Simulation summary

* orthorhombic lutetium iridium sulfide (LuIrS3) (space group Pnma): r2SCAN+rVV10 calculated VBM–CBM gap 1.43 eV
* cubic rubidium aluminate (space group Fd-3m): r2SCAN+rVV10 calculated VBM–CBM gap 4.24 eV
* orthorhombic tantalum cobalt silicide (TaCoSi) (space group Pnma), NSP calculation: r2SCAN calculated VBM–CBM gap 0.00 eV
* Zr2Se5S (space group Pm): HSE06 calculated VBM–CBM gap 1.19 eV
* rhombohedral hafnium osmium antimonide (Hf2Os3Sb2) (space group R3m): HSE06 calculated VBM–CBM gap 0.52 eV
* cubic cesium thallium bismuth bromide (Cs2TlBiBr6) (space group Fm-3m): HSE06 calculated VBM–CBM gap 1.90 eV
* triclinic C7Cs2N10 (space group P1): HSE06 calculated VBM–CBM gap 3.34 eV
* monoclinic lutetium niobate (space group P2/c): an optimally tuned hybrid with spin-orbit coupling calculated VBM–CBM gap 5.49 eV
* cubic cesium potassium lead fluoride (Cs2KPbF6) (space group Fm-3m): HSE06 calculated VBM–CBM gap 1.42 eV
* BeV2O6 (space group C2/c): HSE06 calculated VBM–CBM gap 4.23 eV
* tetragonal sodium magnesium antimonide (NaMgSb) (space group P4/nmm): HSEsol calculated VBM–CBM gap 1.57 eV
* AgVCl6 (space group P42/m): HSE06 calculated VBM–CBM gap 1.16 eV
* monoclinic Au3H4P3 (space group C2/c): HSE06 calculated VBM–CBM gap 2.62 eV
* In3GaP4 (space group P-43m): HSE06 calculated VBM–CBM gap 1.58 eV [measured: In0.75Ga0.25P (P63mc): band gap = 1.6 eV (nanostructure, 10 K, photoluminescence assigned to band-to-band emission)]
* orthorhombic AsFeMn2O8 (space group Immm): r2SCAN+U calculated VBM–CBM gap 1.16 eV
* BaV3S6I2 (space group P321): HSE06 calculated VBM–CBM gap 0.92 eV
* tetragonal rubidium nickel platinum fluoride (Rb2NiPtF6) (space group P4/mmm): r2SCAN+U calculated VBM–CBM gap 1.57 eV
* tetragonal manganese(II) orthosilicate (space group I-42d): r2SCAN calculated VBM–CBM gap 2.37 eV
* tetragonal Cl3ILi4 (space group I-42m): r2SCANh calculated VBM–CBM gap 5.94 eV
* MgNb2Si2 (space group P4/mbm), no spin: r2SCAN calculated VBM–CBM gap 0.00 eV
* GdCuPb (space group P63/mmc): r2SCAN calculated VBM–CBM gap 0.00 eV
* Sr2Mg3H10 (space group C2/m): DD-RSH-CAM with spin-orbit coupling calculated VBM–CBM gap 4.87 eV
* orthorhombic antimony selenoiodide (space group Pnma): HSE06 calculated VBM–CBM gap 1.99 eV [measured: band gap = 1.66 eV]
* tetragonal CsF5OW (space group I4mm): HSE06+D3 calculated VBM–CBM gap 6.04 eV